How well do first-principles methods describe Er3AlN (Pm-3m)?

### Lattice constant a
| source | value | notes |
|---|---|---|
| experiment | 4.698 Å | X-ray powder diffraction |
| DFT (PBEsol) | 4.72 Å | calculated |